Q: What does PBE give for a (111)-oriented film of Au (around 7 angstroms thick, outermost gold swapped out for palladium)?
A: The E_vac − E_F is 5.22 eV.

Q: What does RPBE give for the (100) surface of TiNbS4 (space group Cmmm) (12.5 Å film)?
A: The E_vac − E_F is 5.22 eV.

Task: estimate the WC result for the (100) surface of NaFeAs (space group P4/nmm) (5.8 Å film) (remark: doubtful).
Answer: E_vac − E_F 2.89 eV
Experimentally, NaFeAs (P4/nmm) has a work function of 2.45 eV (on the (001) face, by laser photoemission, on a cleaved crystal).

Task: estimate the revPBE result for CoGePtSi (001) (space group P2_1) (5.5 Å thick).
Answer: E_vac − E_F 4.96 eV

Task: estimate the WC result for GePdPtSi (100) (space group Pmn2_1) (5.4 Å thick).
Answer: E_vac − E_F 4.61 eV

Task: estimate the PBE result for the (101) surface of phi-AgIn2 (space group I4/mcm) (8.9 Å film).
Answer: E_vac − E_F 3.97 eV

Task: estimate the PBEsol result for intermetallic AuCuSn2 (001) (space group Pnnm) (8.6 Å thick).
Answer: E_vac − E_F 4.54 eV

Task: estimate the r2SCAN+rVV10 result for a nanosheet of hafnium tin selenide HfSnSe4.
Answer: E_vac − E_F 6.11 eV

Task: estimate the PBE result for intermetallic NiCu2 (110) (space group C2/m) (9.9 Å thick).
Answer: E_vac − E_F 4.52 eV

Task: estimate the PBEsol result for the (001) face of potassium palladium fluoride K2PdF4 (space group I4/mmm) (12.8 Å thick).
Answer: E_vac − E_F 3.02 eV

Q: What does LDA give for the (010) face of cobalt nickel boride CoNiB2 (space group Pmc2_1) (11.7 Å thick)?
A: The E_vac − E_F is 5.25 eV.

Task: estimate the PBE result for γ-CuTi (100) (4.7 Å thick).
Answer: E_vac − E_F 3.67 eV